tetragonal NaAlTe2 in I4/mcm, ε_[100] = +1.5%, uniaxial / PBEsol / computed minimum vertical band gap: 1.250 eV
Sc2Ge2Se5, sheet / LDA (VWN) / computed minimum vertical band gap: 0.810 eV
PbFBr in P4/nmm / HSE06@PBE / computed minimum vertical band gap: 3.433 eV
trigonal ScGe2SbSe5 in P3m1 / LDA / computed minimum vertical band gap: 0.642 eV
delafossite CuTaN2 in R-3m, +1.6% biaxial strain in the (10-10) plane, other dimensions held / PBE / computed minimum vertical band gap: 0.838 eV
zinc-blende SiGe / HSE06@PBE / computed minimum vertical band gap: 2.499 eV
tetragonal PbTiO3 in P4mm, under uniaxial strain of +3% in the [110] direction, other dimensions fixed / rVV10 / computed minimum vertical band gap: 2.862 eV
trigonal ZrSnS3Se in P3m1 / LDA (VWN) / computed minimum vertical band gap: 1.169 eV
Pb2SnO3 in P21/m, -1.2% uniaxial strain along [100] / HSE06@PBE / computed minimum vertical band gap: 2.611 eV
Ga2AlN3 in P3m1 / GW (G0W0 from PBEsol) / computed minimum vertical band gap: 3.840 eV; vs experimental value: Ga2AlN3 (alloy, P63mc): band gap 4.09 eV (film, photoluminescence peak)
tetragonal SrAgOF in P4/nmm, at 4 GPa / revPBE+D3 / computed minimum vertical band gap: 0.503 eV
FeBr3 in R-3, +2.4% biaxial strain in the (0001) plane, other dimensions held / HSE03 / computed minimum vertical band gap: 2.037 eV / maximum spin magnetic moment on a single atom: 4.063 μB; vs experimental value: unstrained FeBr3 (R-3): ordered moment 4.9 μB (single crystal, for Fe, 4.8 K, single-crystal neutron diffraction)